Calculated properties

Crystal  Space group  System  Theory  Remark  Result  measured
lithium chromium manganese oxide (Li5Cr4MnO10)  R-3m  -  PBE+U  -  total magnetic moment per atom 0.80 Bohr magnetons per atom  -
BAs  P-6m2  -  DFT (LDA)  -  cell volume per atom 17.4 A^3/atom  BAs (F-43m): volume = 13.63 Å³/atom (diffraction)
ScInSe2Te  -  2D sheet  DFT-PBEsol  -  mean nearest-neighbor separation 2.743 angstrom; thickness excluding van der Waals radii 6.524 angstrom; unit-cell parameter a 3.949 angstrom; average nearest-neighbor distance at the 6-coordinate In site 2.797 angstrom  -
gold chloride (AuCl)  P42/ncm  -  GLLB-SC  -  directional harmonic mean hole mass ⟨1/mh*⟩⁻¹ 0.793 m_e  -
Ba3Ti2SnO9  Pmm2  +4.5% uniaxial strain along [010]  revTPSS  doubtful  directional harmonic mean hole mass ⟨1/mh*⟩⁻¹ 1.157 m_e  -
titanium tungsten tantalum carbide (TiWTaC3)  C2  -  DFT-r2SCAN  -  DOS near EF (about ±0.4 eV) 0.340 states/eV per atom  -
Mn3TeO6  R-3  -2.25% (11-20) biaxial strain, out-of-plane dimension fixed  DFT-PBEsol  not the ground state  total magnetic moment per atom 1.50 Bohr magnetons per atom  -
2H-AlP  -  -  MACE-MPA-0 (machine-learned potential)  -  minimum optical phonon frequency ω_min at the Γ point (imaginary modes negative) 108.8 cm-1  -
tungsten molybdenum nitride (WMoN2)  P-3m1  -  DFT-PBEsol  -  unit-cell parameter a 2.832 angstrom; lattice constant c 5.694 angstrom; theoretical density 12.92 g/cm^3; mean nearest-neighbor separation 2.166 angstrom; minimum distance from N to its nearest neighbors 2.164 angstrom; longest N–X distance (X = first-shell neighbor) 2.172 angstrom  -
Al2SeS  P-6m2  -  DFT (LDA)  -  bulk modulus B 34 GPa  -
Pb3CdSeTe3  Pmmm  uniaxial [010] strain of -2.4%  DFT-PBEsol  -  unit-cell parameter a 4.422 angstrom; lattice parameter b 6.154 angstrom; theoretical density 8.293 g/cm^3; mean nearest-neighbor separation 3.042 angstrom; minimum distance from Pb to its nearest neighbors 3.048 angstrom; longest Pb–X distance (X = first-shell neighbor) 3.229 angstrom  -
In3Al2P4Sb  P1  fixed In3Al2As4Sb cell  PET-OMAD-S (machine-learned potential)  without LO-TO splitting  highest optical phonon frequency at Γ 373 cm-1  -
intermetallic MnFe2Ni9  Cmmm  -1% (001) biaxial strain  MEAM (force field)  -  cell volume per atom 11.2 A^3/atom  -
PbSe  -  sheet  DFT-PBE  -  ionization potential (IP) 4.57 eV  -
intermetallic Ca2In  Pnma  +2% (001) biaxial strain  DFT-r2SCAN  -  DOS near EF (about ±0.4 eV) 0.711 states/eV per atom; ΔE vs. the undeformed cell 4.310 meV/atom; direction-averaged in-plane stress σip (positive for tension) 1.036 GPa  -
zirconium titanium nitride (Zr3TiN4)  P4/mmm  +0.75% (001) biaxial strain  LDA (VWN)  -  DOS near EF (about ±0.2 eV) 0.381 states/eV per atom  -
In5AlAs6  Cm  -3% uniaxial strain along [100]  DFT-PBE  -  theoretical band gap 0.00 eV  -
alpha-GaAsO4  P3121  -2% biaxial strain in the (0001) plane  DFT-PBE  -  theoretical Eg (direct) 3.154 eV  -
iridium platinum aluminum arsenide (Ir2Pt2AlAs)  P4mm  -  DFT-PBE  -  DOS near EF (about ±0.2 eV) 0.688 states/eV per atom  -
strontium calcium tin oxide (SrCaSn2O6)  P4/mmm  -  SevenNet-l3i5 (machine-learned potential)  -  cell volume per atom 13.7 A^3/atom  -
zinc oxide (ZnO)  P4/mmm  -1% (001) biaxial strain  rev-vdW-DF2  doubtful  lattice constant c 3.565 angstrom; out-of-plane strain normal to (001) -0.147 %  -
lanthanum iron aluminum oxide (La2FeAlO6)  I4/m  -  MACE-MPA-0 (machine-learned potential)  without LO-TO splitting  highest optical phonon frequency at Γ 584 cm-1  -
sodium bismuth oxide (NaBiO2)  P4mm  -  PBE+D3(BJ)  -  theoretical band gap 1.01 eV  -
Hf4S5Te3  Cm  -  DFT-PBEsol  -  average nearest-neighbor distance at the 6-coordinate Hf site 2.661 angstrom  -